First-principles data

[DFT-r2SCAN] CuZrSiAs (P4/nmm, #129), Ni_Si defect, x_Ni = 12.5%: lattice constant a = 3.652 Å, lattice constant c = 9.641 Å, mean distance from the doped site to its 8 nearest neighbours = 2.672 Å, change in volume per atom = -0.697 %
[DFT-PBEsol] NbTaCN (P3m1, #156), V_N⁰ defect, 36-atom host supercell: density of states within about 0.4 eV of the Fermi level = 0.482 states/eV per atom
[DFT-PBEsol] (10-10)-oriented wurtzite CdS surface, thickness t = 3.6 Å: ionization energy = 5.73 eV; vs expt.: CdS (P63mc): ionisation energy 7.26 eV (photoemission)
[DFT-r2SCAN] (100)-oriented R-MnO2 surface, thickness t = 4.5 Å (remark: not the ground state): net moment = 1.00 μB/atom
[DFT-PBEsol] (010)-oriented fergusonite NbLaO4 surface, thickness t = 11.4 Å: mean distance to the nearest neighbour = 1.949 Å, distance between the film's outermost nuclei = 10.47 Å, shortest distance between two atoms = 1.825 Å
[DFT-PBEsol] intermetallic CoCuAl (F-43m, #216), Ni_Co defect, substitution level 1/8 (remark: doubtful): net spin moment of the cell = 0.067 μB, largest spin moment on one atom = 0.251 μB, spin polarisation near the Fermi level = -44.23 %
[DFT-PBEsol] GeSi2N4 (P2_1/m, #11), V_Si⁰ defect (site 1 of 2), 28-atom supercell, elemental reference states: defect formation energy = 11.90 eV
[DFT-PBE] (11-20)-oriented TiSiC2 surface (P3m1, #156), thickness t = 8.0 Å: ionization energy = 4.12 eV